Calculations on ordered Si<sub>0.5</sub>Ge<sub>0.5</sub> [Pmma, #51] (under +1.8% shear between [010] and [100]) with Tersoff (force field) yield a lowest Γ-point phonon frequency excluding acoustic modes (imaginary reported as negative) of 179.9 cm-1.

With PET-OMat-S+D3(BJ) (machine-learned potential), we obtain for 2H-indium monoselenide [P6<sub>3</sub>/mmc, #194] (external pressure of 2 GPa) a mean atomic volume of 27.7 Å³ per atom.

Calculations on bcc iron (under uniaxial strain of -3.6% in the [001] direction, other dimensions fixed) with CHGNet 0.3.0 (machine-learned potential) yield an elastic strain energy of 4.709 meV atom⁻¹ and a longitudinal stress in uniaxial tension (+) or compression (−) of -3.455 GPa.

Calculations on CSi5 [P3m1] with PET-MAD-S 1.6 (machine-learned potential) yield an incompressibility of 105 GPa.

With DFT (PBE), we obtain for silver antimony telluride (AgSbTe<sub>2</sub>) [P4<sub>2</sub>/mmc, #131] a mean atomic volume of 28.5 Å³ per atom. When AgSbTe2 (P4/mmm) is measured, the volume is 27.91 Å³/atom (293 K, diffraction).

With DFT (r2SCAN), we obtain for Li<sub>2</sub>VO<sub>3</sub> [Cc, #9] a net spin moment of 0.17 μ_B/atom.

Calculations on KMoAl<sub>2</sub>F<sub>6</sub> [Fm-3m, #225] with DFT (PBE) yield a formation enthalpy of -1.83 eV per atom.

With PBE+D3(BJ), we obtain for ordered ZnS<sub>0.25</sub>Se<sub>0.75</sub> [Pm, #6] (remark: doubtful: it includes the strain energy of another functional's geometry) an energy per atom referenced to the Cm-ordered phase with 42% unlike pairs of 2.057 meV atom⁻¹.

Calculations on InF3 [Pm-3m] with vdW-DF-C09 yield a mean atomic volume of 18.2 Å³ per atom. When InF3 (R-3c) is measured, the volume is 15.19 Å³/atom (diffraction).

With hybrid DFT (HSE06), we obtain for ordered In<sub>0.25</sub>Ga<sub>0.75</sub>P [P3m1, #156] a calculated lowest direct bandgap of 1.628 eV.

Calculations on HfZr<sub>5</sub>N<sub>6</sub> [Cm, #8] with PET-MAD-S 1.6 (machine-learned potential) yield a formation enthalpy of -1.97 eV per atom.

With SevenNet-l3i5 (machine-learned potential), we obtain for Mo<sub>6</sub>CoAg [Pm-3, #200] ((001)-plane biaxial strain: +0.8%) a mean atomic volume of 15.6 Å³ per atom.

Calculations on a sheet of PdNb2Te6 with DFT (r2SCAN) yield an electronic DOS in a window of about ±0.2 eV centered on the Fermi energy of 0.264 states/eV per atom.

With PET-OMat-S (machine-learned potential), we obtain for MnPtAgGe [F-43m, #216] a lowest Γ-point phonon frequency excluding acoustic modes (imaginary reported as negative) of 83.31 cm-1.

Calculations on Ge7Si3 [R3m] (+3% uniaxial strain along [0001]) with DFT (PBE) yield an elastic strain energy of 8.768 meV atom⁻¹ and a longitudinal stress in uniaxial tension (+) or compression (−) of 4.085 GPa.

Calculations on a two-dimensional (2D) nanosheet of BiSbS<sub>3</sub> (under an in-plane biaxial strain of +2.4%) with DFT (PBEsol) (remark: without LO-TO splitting) yield a top zone-centre optical mode of 259 cm-1.

With DFT (PBEsol), we obtain for TiVO4 [Pmc21] a mean atomic volume of 15.9 Å³ per atom.

Calculations on W4ZrN5 [I4/m] (at 3 GPa) with DFT (PBE) yield an electronic DOS in a window of about ±0.2 eV centered on the Fermi energy of 0.349 states/eV per atom.

Calculations on TaRuS<sub>4</sub> [P2<sub>1</sub>/c, #14] (external pressure of 10 GPa) with DFT (r2SCAN) yield an electronic DOS in a window of about ±0.4 eV centered on the Fermi energy of 0.402 states/eV per atom.

With GFN1-xTB (tight binding), we obtain for ScB<sub>5</sub>P<sub>6</sub> [Amm2, #38] (at the lattice parameters of AlB<sub>5</sub>P<sub>6</sub>) (remark: doubtful: the gap is so narrow that the bands may be crossed or inverted) a calculated lowest direct bandgap of 0.279 eV.

With DFT (PBE), we obtain for SrRuSe3 [Pm-3m] a mean atomic volume of 24.7 Å³ per atom.

Calculations on ordered Cd<sub>0.5</sub>Zn<sub>0.5</sub>O [P-4m2, #115] (under +4.5% shear between [110] and [001]) with DFT (PBE) (remark: doubtful: the gap is so narrow that the bands may be crossed or inverted) yield a calculated lowest direct bandgap of 0.029 eV.

With DFT-LDA, we obtain for HScO<sub>2</sub> [Pmn2<sub>1</sub>, #31] a calculated lowest direct bandgap of 4.337 eV.

Calculations on ordered Cd<sub>0.25</sub>Zn<sub>0.75</sub>S<sub>0.5</sub>Se<sub>0.5</sub> [R3m, #160] ((11-20)-plane biaxial strain: +1.2%) with DFT (r2SCAN) yield an ε<sub>zz</sub> (z normal to the (11-20) plane) of -0.948 %.